Calculated properties

compound & space group & functional & bulk modulus [GPa] & observed \\
\hline
YCo2SiP & I4mm & SevenNet-l3i5 (machine-learned potential) & 143 & - \\
ScAl$_{3}$ & #166 & PET-OMAD-S (machine-learned potential) & 83 & ScAl3 (L12 ordered cubic, Pm-3m): bulk modulus = 91.5 GPa (298 K) \\
MgZn$_{3}$Si$_{2}$S$_{8}$ & #166 & DFT (PBEsol) & 90 & - \\
CaF2 & Fm-3m & AFQMC & 87 & bulk modulus = 86.4 GPa (fluorite, isotropic polycrystalline average) \\
Be4CdS5 & I-4m2 & PET-OMAD-S (machine-learned potential) & 85 & - \\
Hg3MgSe2Te2 & R3m & PET-MAD-S 1.6 (machine-learned potential) & 42 & - \\
BiRhI$_{6}$ & #5 & HSE06+D3(BJ) & 16 & - \\
ZrSi2C3 & Imm2 & PET-OMAD-S (machine-learned potential) & 182 & - \\